Calculated properties

When SiO2 (space group #4) is calculated with PET-OMAD-S+D3(BJ) (machine-learned potential), the cell volume per atom is 14.4 Å3/atom. As measured, SiO2 (P3221) has a volume of 12.58 Å³/atom (298 K, diffraction).
We ran GGA-PBE on ZnSiN2 (space group P3m1) and found that its cell volume per atom is 10.8 Å3/atom.